DFT results

According to PET-OMAD-S (machine-learned potential), Hf5Nb3N8 (P2/m) (-1.5% uniaxial strain along [100]) has a volume per atom of 11 Å^3/atom.
According to DFT (PBE), PbGeO3 (lead metagermanate) (Cm) (-1% uniaxial strain along [100]) has a theoretical energy band gap of 0.5 eV. Measurements on PbGeO3 (phase not stated) find an optical gap of 3.94 eV (powder, nanostructure, flower-like microstructures of nanorods 100-300 nm wide, optical absorption edge).
According to revPBE, CoTi (R-3m) has a density of states within about 0.2 eV of the Fermi energy of 1.020 states/eV per atom and an average Fermi velocity of 3.734 10⁵ m/s.
According to MACE-MPA-0 (machine-learned potential), NbN (Fm-3m) (remark: without LO-TO splitting) has a highest-frequency Γ mode without LO–TO splitting of 363 1/cm.
At the DFT (LDA) level, ordered In0.75Ga0.25Se (I-42m) (+1% biaxial strain in the (001) plane, other dimensions held) shows an E_strain of 1.125 meV atom⁻¹ and an average in-plane stress (tensile positive) of 0.716 GPa.
According to vdW-DF-C09, ScGaO3 (R3c) (on the lattice of ScAlO3) has a theoretical energy band gap of 4.6 eV.
At the DFT (LDA) level, CoCuO4 (Amm2) shows a density of states within about 0.2 eV of the Fermi energy of 0.746 states/eV per atom.
At the RPBE level, LuVS4 (I41/amd) (-3% uniaxial strain along [110]) shows a directionally averaged hole effective mass (harmonic mean) of 1.278 m_e.
At the PBE0@PBE level, Nb2O5 (niobium(V) oxide) (Pbam) shows a theoretical minimum direct band gap of 5.189 eV. Measurements on Nb2O5 (orthorhombic, Pbam) find a band gap of 3.5 eV.
At the EAM (force field) level, L12 AuAg3 (Pm-3m) shows a volume per atom of 17 Å^3/atom.
At the PET-OMAD-S (machine-learned potential) level, TaNbC2 (P-6m2) shows a lowest optical phonon frequency at Γ (imaginary shown as negative) of 148.7 1/cm.
At the SevenNet-l3i5+D3(BJ) (machine-learned potential) level, Cu2ZnSnS3Se (C2) shows a bulk elastic modulus of 71 GPa.
According to HSE06@PBE, Zn3SiO5 (P4/nmm) has a theoretical energy band gap of 3.4 eV.
At the DFT (LDA) level, InAgB2C2 (P-3m1) shows a density of states within about 0.2 eV of the Fermi energy of 0.177 states/eV per atom.
At the rev-vdW-DF2 level, WSeTe (P-6m2) (+1% biaxial strain in the (0001) plane, other dimensions held) (remark: without LO-TO splitting) shows a highest-frequency Γ mode without LO–TO splitting of 283 1/cm.
At the PET-OMat-S (machine-learned potential) level, Hf2ZrWC4 (C2/m) shows an E_f of -0.7 eV/atom.
At the rVV10 level, AlBP2 (P-3m1) shows a volume per atom of 14 Å^3/atom.
At the PET-MAD-S 1.6 (machine-learned potential) level, Li2AgAl (F-43m) shows a lowest optical phonon frequency at Γ (imaginary shown as negative) of 176.8 1/cm.
At the DFT (PBEsol) level, BiPO4 (Cmcm) (+2.25% biaxial strain in the (010) plane) shows a volume per atom of 14 Å^3/atom. In experiments on unstrained BiPO4 (P21/m), the volume is 13.44 Å³/atom (diffraction).
At the DFT (PBE) level, CuHfN2 (P3m1) (-4.5% uniaxial strain along [0001], other dimensions held) shows a mean NN distance of 1.980 Å, a shortest bond length from Cu to its first coordination sphere of 1.881 Å and a longest Cu–X distance (X = first-shell neighbor) of 2.061 Å.
At the SevenNet-0 (machine-learned potential) level, LuPrSn6 (P4/mmm) (+1.6% biaxial strain in the (001) plane) shows a volume per atom of 27 Å^3/atom.
According to optB88-vdW, TiVO4 (Cmmm) has a density of states within about 0.2 eV of the Fermi energy of 0.466 states/eV per atom, a spin polarization near the Fermi level of 99.04 % and a largest on-site spin moment of 0.914 μB.
According to PET-OMat-S (machine-learned potential), Co2Pd2Ni (R3m) has a modulus of rigidity (Hill average) of 75.05 GPa, a Young's modulus E in the Hill approximation of 198.2 GPa, a second-order elastic constant C11 of 313.1 GPa, a second-order elastic constant C12 of 136.2 GPa, a second-order elastic constant C13 of 110.2 GPa and a second-order elastic constant C33 of 315.4 GPa.
According to DFT (PBE), Co2RuSi (Fm-3m) has a density of states within about 0.2 eV of the Fermi energy of 1.221 states/eV per atom, an average Fermi velocity of 2.395 10⁵ m/s, a spin polarization near the Fermi level of -53.15 % and a largest on-site spin moment of 1.382 μB.
At the optB88-vdW level, ordered Hg0.25Cd0.75S0.75Se0.25 (P3m1) shows a volume per atom of 27 Å^3/atom.
At the rev-vdW-DF2 level, TeBr2 (tellurium dibromide) (P42/mnm) shows a second-order elastic constant C11 of 10.36 GPa, a second-order elastic constant C12 of 11.65 GPa, a second-order elastic constant C13 of 3.02 GPa, a second-order elastic constant C33 of 34.18 GPa and a second-order elastic constant C44 of -2.08 GPa.
At the DFT (LDA) level, La2CuAl (P4/mmm) (-1.5% uniaxial strain along [001]) shows a density of states within about 0.2 eV of the Fermi energy of 0.883 states/eV per atom and an average Fermi velocity of 3.185 10⁵ m/s.
At the MACE-MPA-0+D3(BJ) (machine-learned potential) level, GaB3N2P2 (Imm2) (+0.8% biaxial strain in the (010) plane) (remark: doubtful: it relaxed to a cell whose proportions differ from the given one's by over 8%) shows a volume per atom of 14 Å^3/atom.
According to PET-OMAD-S (machine-learned potential), ZrCo3B2 (P6/mmm) (remark: without LO-TO splitting) has a highest-frequency Γ mode without LO–TO splitting of 655 1/cm.
At the DFT (PBE) level, HfSi5N8 (I-4) (remark: doubtful: the cell is unstable against strain in DFT) shows a second-order elastic constant C11 of 249.4 GPa, a second-order elastic constant C12 of 264.9 GPa, a second-order elastic constant C13 of 174.7 GPa, a second-order elastic constant C33 of 264.8 GPa and a second-order elastic constant C44 of 118.4 GPa.
According to SCAN, rock salt germanium monosulfide (Fm-3m) has an E_f of -0.2 eV/atom. Experiment gives GeS (orthorhombic, Pnma) a formation enthalpy of -69 kJ/mol.
According to PBE+D3(BJ), SbI3 (P-31m) has a volume per atom of 41 Å^3/atom. As measured, SbI3 (R-3) has a volume of 42.20 Å³/atom (diffraction).